Computed values

Compound & Space group & System & Functional & Calculated band-gap energy [eV] & observed \\
\hline
CsKNaAu3Bi2 & R3m & - & DFT (r2SCAN) & 0.86 & - \\
orthorhombic LaScPt$_{2}$Zn & F222, orthorhombic & - & hybrid DFT (HSE06) & 0.00 & - \\
tetragonal Ga$_{2}$Te$_{5}$ & I4/m, tetragonal & - & hybrid DFT (HSE06) & 1.64 & Ga2Te5 (I4/m): smallest direct gap = 1.36 eV (film, optical absorption corrected for scattering) \\
La2Rh4Zn5In & Cmmm & - & HSEsol & 0.00 & - \\
tetragonal BaSe$_{3}$ & P$\bar{4}$2$_{1}$m, tetragonal & pressurized to 1.5 GPa & DFT (r2SCAN) & 1.36 & BaSe3 (P-421m) at ambient pressure: band gap = 1.6 eV (powder, optical absorption edge) \\
cubic RbKS & F$\bar{4}$3m, cubic & - & DFT (LDA) & 1.87 & - \\
trigonal ScIn$_{2}$N$_{3}$ & P$\bar{3}$m1, trigonal & -0.5% isotropic strain within the (0001) plane & QSGW & 2.44 & - \\
rhombohedral PdNi$_{2}$Sn$_{4}$ & R$\bar{3}$m, rhombohedral & pressurized to 12 GPa & HSE12 & 0.00 & - \\